Computed values

Formula	Space group	Case	experiment	Method	Remark	E_vac − E_CBM [eV]
Ga5PAs4	R3m	(11-20) surface, 7.9 Å film	-	DFT-PBEsol	-	4.09
monoclinic AlNO4(1 0 0)	P21, no. 4	3.9 Å thin film	-	DFT (LDA)	-	3.19
Bi4Te3S3	-	sheet	-	PBE+D3(BJ)	-	5.08
wolframite-type indium tantalate(0 0 1)	-	10.3 Å thin film	-	HSE06@PBE	-	3.52
MgZnO2	P3m1	(11-20) surface, 6.6 Å film	-	hybrid DFT (HSE06)	-	3.15
hexagonal tungsten disulphide (WS2)	P63/mmc, no. 194	2D sheet, thickness of 4 layers	WS2 (R3m): electron affinity 3.62 eV (film, 1 layer, inverse photoemission with UPS)	PBE+SOC	-	4.10
AlTaO4	Pbcn	(010) surface, 5.6 Å film	-	DFT-PBE	-	3.03
rock salt calcium selenide(1 1 0)	Fm-3m, no. 225	4.2 Å thin film	CaSe (Fm-3m): electron affinity 2.32 eV (temperature dependence of conductivity and thermionic emission)	DFT (LDA)	-	2.70
In2Ga3P5	Cm	(010) surface, 6.0 Å film	-	DFT (r2SCAN)	-	4.73
rhombohedral B4N3P	R-3m, no. 166	2D sheet, thickness of 5 layers	-	DFT (LDA)	doubtful	3.64
rhombohedral ordered SnS0.5Se0.5(11-20)	R-3m, no. 166	4.1 Å thin film	-	DFT (r2SCAN)	-	3.56
rhombohedral GeBiInTe4	R3m, no. 160	2D sheet, 1 monolayer	-	optB88-vdW	doubtful	5.43